First-principles data

In experiments on BaGe2 (I41/amd), the volume is 27.93 Å³/atom (diffraction). When BaGe2 (P-3m1) is calculated with LDA, the volume is 27 Å³/atom.

When TiIrAl<sub>5</sub> (P4/mmm) is calculated with HSE06, the shear modulus (Hill average) is 71.61 GPa, the Young's modulus (Hill average) is 181.2 GPa, the elastic constant C11 is 247.7 GPa, the elastic constant C12 is 55.98 GPa, the elastic constant C13 is 78.11 GPa and the elastic constant C33 is 237.4 GPa.

When Pd<sub>7</sub>Cu (Fm-3m) is calculated with PBEsol, the volume is 14 Å³/atom.

We ran r²SCAN on Mg<sub>2</sub>CdZn<sub>2</sub>S<sub>5</sub> (R3m) and found that its hole mass (harmonic mean over directions) is 0.654 m_e.

We ran r²SCAN on Mg<sub>3</sub>Zn<sub>2</sub>O<sub>5</sub> (R-3m) ((0001) biaxial strain, ε = -0.8%) and found that its energy relative to the unstrained cell is 1.614 meV/atom and its mean in-plane stress, positive in tension is -3.232 GPa.

We ran LC-ωPBE on CsRbHCl (R3m) and found that its lowest optical phonon at the zone centre (negative if imaginary) is 48.98 cm⁻¹.

When SnSi<sub>7</sub>C<sub>8</sub> (F-43m) is calculated with GFN1-xTB (tight binding) (remark: doubtful), the hole mass (harmonic mean over directions) is 0.842 m_e.

We ran HSE06 on Na2CdSiSe2Te2 (C2) and found that its calculated band gap is 1.9 eV.